formula & space group & system & theory & calculated widest gap near the Fermi level [eV] & calculated gap between filled and empty levels [eV] & measured \\
\hline
Be2H4BNO3F2 & R3 & - & HSE06+D3 & 8.004 & 8.004 & Be2H4BNO3F2 (R32): optical gap 8.12 eV (UV absorption edge) \\
Cd$_4$Mg$_2$Se$_3$Te$_3$ & Cm & neutral Va$_\text{Mg}$ defect (next to 3 Se and 1 Te), 36-atom cell & TASK & 2.297 & 0.000 & - \\